O7P2Pd (P21/c), T = 300 K
functional: r2SCAN
phonon thermal conductivity (κph): 6.8 W/mK
lattice thermal conductivity κ_pure of isotopically pure material: 6.8 W/mK
lattice thermal conductivity including grain-boundary scattering (100 nm grains): 3.9 W/mK
lattice contribution to the thermal diffusivity: 3.2 mm²/s
constant-volume volumetric heat capacity ρc_v: 2.15 MJ/(m³ K)
specific-heat-weighted anharmonic phonon linewidth in percent of frequency: 1.3

InGa2F9 (P321), at 600 K
functional: r2SCAN
phonon thermal conductivity (κph): 2.2 W/mK
lattice thermal conductivity κ_pure of isotopically pure material: 2.2 W/mK
lattice thermal conductivity including grain-boundary scattering (100 nm grains): 2.0 W/mK
lattice contribution to the thermal diffusivity: 0.71 mm²/s
constant-volume volumetric heat capacity ρc_v: 3.10 MJ/(m³ K)
specific-heat-weighted anharmonic phonon linewidth in percent of frequency: 6.5

8H-BaMnO3 (P63/mmc), T = 600 K
functional: r²SCAN+U
κL along a: 2.0 W/mK
κ_lat (b axis): 2.0 W/mK
lattice thermal conductivity along [001]: 3.0 W/mK

Se3Zr (P21/m), T = 300 K
functional: r²SCAN+rVV10
κL along a: 4.4 W/mK
κ_lat (b axis): 7.8 W/mK
lattice thermal conductivity along [001]: 0.97 W/mK
observed: thermal conductivity 5.4 W/(m K) (polycrystal, 82% dense, 300 K, PPMS)